First-principles data

RhBiS (space group P2_13) / vdW-DF2 (remark: doubtful: it includes the strain energy of another functional's geometry) / formation energy -0.25 eV atom⁻¹
cubic antiperovskite Ca3SnO / PBEsol / formation energy -1.69 eV atom⁻¹
A-type Lu2O3 (space group P-3m1) / r2SCAN / formation energy -3.79 eV atom⁻¹ [experimental value: Lu2O3 (Ia-3): formation enthalpy = -1877 kJ/mol (powder, 298.15 K, assessed combustion calorimetry)]
MoIr2Co (space group Ama2) / PBEsol / formation energy -0.26 eV atom⁻¹